Calculated properties

[HSE06 hybrid DFT] orthorhombic ZnSiN2: theoretical band gap = 4.82 eV
[rVV10] FeOCl (Pmmn, orthorhombic): theoretical band gap = 0.14 eV [observed: band gap 1.9 eV]
[LC-ωPBE] wurtz-stannite Li2CdGeS4, with r2SCAN cell and atomic positions: theoretical band gap = 8.48 eV [observed: optical gap 3.15 eV (powder, direct, diffuse reflectance)]
[revPBE+D3] CsCl-type CsBr (Pm-3m, cubic) (remark: without LO-TO splitting): highest zone-center phonon frequency = 61 cm⁻¹ [observed: highest zone-centre phonon 76.39 cm⁻¹ (measured phonon dispersion)]